Crystal; Space group; Case; Theory; Result; experiment
F5 O4 P3; Cm, no. 8; -; r2SCAN+D4; calculated minimum direct energy gap 5.89 eV; -
Al2 N2 O2 Si1; Cmc21, no. 36; -; r2SCAN; magnetization M 0.0 μ_B/atom; -
Fe1 O3 Tc1; P-1, no. 2; -; r2SCAN+U; average volume per atom 11 Å³/atom; -
Cu2 Se4 Si1 Zn1; Pmn21, no. 31; -; r2SCAN+rVV10; "mass density 5.34 g/cm^3; signed distance to the hull of all other phases (positive above) 2 meV atom⁻¹; cohesion energy 3.67 eV per atom"; density = 5.22 g/cm³ (orthorhombic wurtz-stannite, observed)
CeCoRuAs2; Cmme; -; r2SCAN; "largest local moment 1.30 Bohr magnetons; magnetic polarization J 0.00 T; absolute DOS spin polarization at EF 0.0 %; FM stabilisation energy against the most favourable competing order -25 meV per magnetic atom"; -
EuPt4Cu; P-6m2; -; r2SCAN; heat of formation -0.6 eV per atom; -
Cd1 Cs1 Sb1; P4/nmm, no. 129; -; r2SCAN; magnetization M 0.0 μ_B/atom; -
In5 Ni2 Sn1; Amm2, no. 38; -; r2SCAN; magnetization M 0.0 μ_B/atom; -
Ce1 Nb3 O9; I4mm, no. 107; -; r2SCAN; "mass density 4.74 g/cm^3; cohesion energy 6.74 eV per atom"; -
Fe1 O4 Sb1; P21/c, no. 14; -; r2SCAN+rVV10; calculated bandgap 1.4 eV; -
Co2 Mn1 P2; I4/mmm, no. 139; -; r2SCAN; heat of formation -0.5 eV per atom; -
Li3 Mg1 O5 Ta1; P-1, no. 2; -; r2SCAN; "mass density 5.42 g/cm^3; signed distance to the hull of all other phases (positive above) 20 meV atom⁻¹; cohesion energy 5.60 eV per atom"; -
B1 PbSe; -; -; HSE06 with spin-orbit coupling; "Eg,dir − Eg (HSE06+SOC) 0.00 eV; SOC-induced band gap narrowing (HSE06) 0.57 eV"; -
EuO; Fm-3m; -; PBE; heat of formation -2.8 eV per atom; formation enthalpy = -589.9 kJ/mol (cubic, 298 K)
Ag1 Ca2 Si3; Fmmm, no. 69; -; PBE; average volume per atom 22 Å³/atom; volume = 21.55 Å³/atom (diffraction)
orthorhombic BiMnO3; -; -; r2SCAN+U; "largest local moment 3.39 Bohr magnetons; magnetic polarization J 0.77 T; FM stabilisation energy against the most favourable competing order 11 meV per magnetic atom"; "BiMnO3 (monoclinic perovskite, C2): ordered moment = 3.2 μB (for Mn, 20 K, neutron powder diffraction); BiMnO3 (monoclinic perovskite, C2/c): saturation moment per atom = 0.72 μB"
Cr1 O4 Os1; I41md, no. 109; -; r2SCAN+U; heat of formation -1.7 eV per atom; -
YCuZn3Te5; P3m1; -; r2SCAN; "mass density 5.76 g/cm^3; signed distance to the hull of all other phases (positive above) 16 meV atom⁻¹; cohesion energy 3.14 eV per atom"; -
Sn2Ta2O3F8; P-1; -; r2SCAN+rVV10; heat of formation -3.0 eV per atom; -
double perovskite Cs2KBiF6; -; -; HSE06; "calculated minimum direct energy gap 6.44 eV; calculated electronic band gap Eg with SOC included 5.38 eV; mass density 4.59 g/cm^3; signed distance to the hull of all other phases (positive above) 6 meV atom⁻¹"; -
Li1 Ni1 Pr1 Sn1; F-43m, no. 216; -; r2SCAN; heat of formation -0.5 eV per atom; -
NiNbF6; R-3; -; PBE; average volume per atom 15 Å³/atom; -
Fe1 K1 Se2; I-42d, no. 122; -; r2SCAN+rVV10; "mass density 3.76 g/cm^3; signed distance to the hull of all other phases (positive above) 79 meV atom⁻¹; cohesion energy 3.64 eV per atom"; -
Co1 Cr1 La2 O6; P21/c, no. 14; -; r2SCAN; average volume per atom 11 Å³/atom; -
Cl11 Cu2 Li4 Na3; P-1, no. 2; element: Cu; PBEsol+U+V; "mean linear-response U 7.90 eV; mean extended Hubbard parameter V for metal–ligand pairs (linear response) 0.25 eV; fraction of d character at the top of the valence band in PBEsol+U+V 1 %"; -
K4 Nb1 O4; I-4, no. 82; -; r2SCAN; "mass density 2.18 g/cm^3; cohesion energy 4.39 eV per atom"; -
Heusler YCu2In; Fm-3m, no. 225; -; PBE; magnetization M 0.0 μ_B/atom; -
F1 Na2 O5 Ta1 Ti1; Pc, no. 7; -; r2SCAN; average volume per atom 11 Å³/atom; -
AgBiO2; C2/c; -; HSE06; magnetization M 0.0 μ_B/atom; -
O6 Rh1 Sr2 Ta1; I4/m, no. 87; -; r2SCAN; "mass density 7.36 g/cm^3; signed distance to the hull of all other phases (positive above) -32 meV atom⁻¹; cohesion energy 6.15 eV per atom"; -
Sc2OsSi2; C2/m; -; r2SCAN; magnetization M 0.0 μ_B/atom; -
F2 Mo1 O2; Fmm2, no. 42; -; r2SCAN+D4; average volume per atom 13 Å³/atom; -